At the GGA-PBEsol level, HfGe2 (space group Cmcm) shows a unit-cell edge length a of 3.784 Å, a unit-cell parameter b of 14.73 Å, a cell length c of 3.760 Å, a theoretical density of 10.26 g cm⁻³, an average nearest-neighbor distance ⟨dNN⟩ of 2.672 Å and a smallest interatomic separation of 2.609 Å. Experiment gives it a = 3.793 Å (polycrystal, powder X-ray diffraction, on the paper's own axes).
According to r²SCAN, Sb substituting for Se in Mg2SnZn3S3Se3 (space group P31m) (1 in 9) (remark: doubtful: it includes the strain energy of another functional's geometry) has a substitution energy of 2.15 eV.